HLE17 gives AgLuSrSSe$_2$ in Cmcm a calculated minimum direct energy gap of 2.837 eV.
HSE06 hybrid DFT predicts that CuLuO$_2$ in R$\bar{3}$m has a calculated minimum direct energy gap of 4.134 eV.
HSE06 hybrid DFT predicts that Al$_3$CuAs$_2$Se$_2$ in P$\bar{4}$m2 has a calculated minimum direct energy gap of 2.080 eV and a directionally averaged hole effective mass (harmonic mean) of 0.407 m_0.
GGA-PBEsol predicts that Rb2SrZn2S4 in C2/m has a calculated minimum direct energy gap of 2.174 eV.
r2SCAN0 gives SnBa$_2$Te$_3$ in P$\bar{3}$m1 a calculated minimum direct energy gap of 2.788 eV.
rVV10 gives C$_{10}$H$_{20}$MgO$_{12}$ in P$\bar{1}$ a calculated minimum direct energy gap of 2.987 eV.
HSE06 hybrid DFT predicts that In4AsPSb2 in I-4 (+2.25% shear strain between [001] and [110]) has a calculated minimum direct energy gap of 0.434 eV, an E(ε) − E(0) of 1.842 meV/atom and a shear stress of 0.841 GPa.
HSE06+D3(BJ) predicts that C$_8$H$_8$BrNO$_2$ in P2$_1$ ([100]–[010] shear strain: +2.25%) has a calculated minimum direct energy gap of 3.584 eV.
r2SCAN meta-GGA predicts that Zn$_4$SSe$_2$Te in R3m has a calculated minimum direct energy gap of 0.899 eV.
AM05 predicts that Sr$_2$Ba$_2$Se$_3$Te in Pmmm ((001) biaxial strain, ε = -2%) has a calculated minimum direct energy gap of 2.010 eV.
HSE06+D3 gives C$_{18}$H$_{10}$Cl$_2$O$_2$S$_2$ in P$\bar{1}$ (external pressure of 1 GPa) a calculated minimum direct energy gap of 2.007 eV. In the lab, C18H10Cl2O2S2 (P-1) at ambient pressure shows an optical gap of 2.08 eV (295 K, optical spectroscopy).
HISS predicts that Sn$_2$CdMgSb$_4$ in I$\bar{4}$ has a calculated minimum direct energy gap of 0.936 eV and a directionally averaged hole effective mass (harmonic mean) of 0.135 m_0.
HSE06 hybrid DFT gives Zn$_6$MgTe$_7$ in R3m (+2.25% biaxial (11$\bar{2}$0) strain at constant perpendicular cell length) a calculated minimum direct energy gap of 1.984 eV.
HSE06 hybrid DFT gives C$_4$H$_7$I$_2$NS$_2$ in Cc (uniaxial [010] strain of +2.4%) a calculated minimum direct energy gap of 3.251 eV.
B3PW91 gives BiCsS$_2$ in R3m a calculated minimum direct energy gap of 2.635 eV. As measured, BiCsS2 (β, CsSbS2 type, P21/c) has a band gap of 1.43 eV.
GGA-PBEsol predicts that Hf$_4$Ba$_5$O$_{13}$ in I4/mmm (uniaxial [001] strain of +1%) has a calculated minimum direct energy gap of 3.731 eV.
r2SCANh gives RaSnF6 in R-3 a calculated minimum direct energy gap of 7.393 eV.
r2SCANh predicts that PbZn3S3Te in R3m has a calculated minimum direct energy gap of 2.082 eV.
SCAN gives TaAgO$_3$ in C2/m (external pressure of 1.5 GPa) a calculated minimum direct energy gap of 2.315 eV.
GW (G0W0@LDA) predicts that LiRbSe in P4/nmm (uniaxial [100] strain of +2.4%) has a calculated minimum direct energy gap of 3.748 eV.
HSE06+D3(BJ) gives PbP$_2$O$_6$F$_2$ in P$\bar{3}$ a calculated minimum direct energy gap of 4.640 eV.
CAM-B3LYP gives In$_5$As$_2$Sb$_3$ in Imm2 a calculated minimum direct energy gap of 2.086 eV. Measurements on InAs0.4Sb0.6 (alloy, F-43m) find an optical gap of 0.1 eV (298 K, approximate composition of gap minimum; may be raised by Moss-Burstein shift, optical absorption).
WC predicts that Al$_4$CaBaSe$_4$Te$_4$ in C222 (uniaxial [010] strain of +1.5%) has a calculated minimum direct energy gap of 2.422 eV.
TASK gives ZnCd$_5$S$_4$TeSe in Pm a calculated minimum direct energy gap of 1.719 eV.
HSE06 hybrid DFT predicts that WZnPb$_2$O$_6$ in I4/m (external pressure of 12 GPa) has a calculated minimum direct energy gap of 3.576 eV.
BLYP+U predicts that potassium hexafluorobismuthate in R-3 has a calculated minimum direct energy gap of 2.494 eV.
TPSS gives BAlN$_2$ in Pca2$_1$ a calculated minimum direct energy gap of 4.585 eV.
SCAN gives AlInO$_3$ in R3c a calculated minimum direct energy gap of 3.076 eV.
PBE0 gives Sn4S6SeTe in R3m (+1.8% shear strain between [11-20] and [0001]) a calculated minimum direct energy gap of 1.718 eV.
HSE06 hybrid DFT predicts that V$_3$Ta$_3$N$_{10}$ in Amm2 ((001) biaxial strain, ε = +0.5%) has a calculated minimum direct energy gap of 1.413 eV.
r2SCAN meta-GGA predicts that Li$_5$PO$_5$ in C2/m has a calculated minimum direct energy gap of 4.457 eV.
vdW-DF3-opt1 predicts that Pb$_4$CdSe$_5$ in I4/mmm ((110) biaxial strain, ε = -1%) has a calculated minimum direct energy gap of 0.577 eV.